Calculated properties

Within PBE, lead vanadium chloride (Pb2VCl6) (Fm-3m) is found to have a volume of 24.3 Å³/atom.
Within r2SCAN, potassium lithium oxide (KLiO2) (C2) is found to have a magnetic moment per atom of 0.00 μB per atom.
MgBe2As2 (P-3m1) was studied in PBEsol's harmonic phonons, where its band-gap ZPR (fixed lattice) equals -48 meV and its phonon-induced band gap shift at 300 K excluding thermal expansion equals -57 meV.
BeHPO4·6H2O (P1) was studied in r2SCAN+rVV10, where its formation energy per atom equals -1.41 eV per atom.
Within r2SCAN, NiSbS (P213) is found to have a calculated density of 6.76 g/cm³, an energy relative to competing phases of -12 meV/atom, an atomisation energy per atom of 3.73 eV per atom and a N(EF) of 0.40 per eV per atom. Experimentally, it has a density of 6.65 g/cm³ (ullmannite, specific gravity of mineral).
Within r2SCAN+U, Li5V3Te7O30 (P1) (remark: the magnetic order is undecided) is found to have a magnetic moment per atom of 0.00 μB per atom.
Within r2SCAN, zircon-type YbAsO4 is found to have a calculated density of 6.79 g/cm³, an energy relative to competing phases of -248 meV/atom and an atomisation energy per atom of 5.11 eV per atom.
defect chalcopyrite CdIn2Te4 was studied in r2SCAN, where its formation energy per atom equals -0.51 eV per atom.
Within r2SCAN, MgAl6P6Te (P6_3) is found to have a r2SCAN-calculated ε_inf of 7.25.
Within PBEsol+DMFT at 600 K with a fixed double counting, paramagnetic, vanadium antimonide (VSb2) (I4/mcm) (double counting: fixed, kelvin: 600) is found to have a PM-state E_gap (DMFT) of 0.0 eV, a DMFT mass enhancement 1/Z of 1.8, a Sommerfeld constant per formula unit calculated within DMFT of 16.7 mJ/(mol K²), a largest long-lived local moment along one axis in paramagnetic DMFT of 1.0 Bohr magnetons and a largest equal-time local moment ⟨m_z²⟩^(1/2) from dynamical mean-field theory (DMFT) of 2.17 Bohr magnetons.
Within r2SCAN+rVV10, intermetallic Ti6Os2Zn (Fmmm) is found to have a calculated density of 8.82 g/cm³, an atomisation energy per atom of 5.78 eV per atom and a N(EF) of 0.668 per eV per atom.
Within r2SCAN+rVV10, Co2(PO4)F (I4_1/amd) is found to have a lowest energy among non-FM spin configurations, referenced to FM of -20 meV per magnetic atom.
AgBO2 (I-42d) was studied in HSE06, where its calculated minimum direct band gap equals 3.33 eV.
Within r2SCAN, strontium gadolinium nickel oxide (SrGdNiO4) (I4mm) is found to have a mass loss as O2 in the first decomposition step of 1.5 %.
bismuth chromium oxide (BiCrO3) (C2/c) was studied in r2SCAN+U, where its max. atomic moment equals 2.42 Bohr magnetons, its Js equals 0.00 T and its lowest energy among non-FM spin configurations, referenced to FM equals -25 meV per magnetic atom. Experimentally, BiCrO3 (C2/c) has an ordered moment of 2.55 μB (monoclinic distorted perovskite, powder, for Cr, neutron diffraction) and a saturation moment per atom of 0.01 μB (in a saturating field, approximate weak net moment of antiferromagnet, below 120 K).
Mn4AsCl5 (P2/m) was studied in r2SCAN+U+rVV10, where its volume equals 21.8 Å³/atom.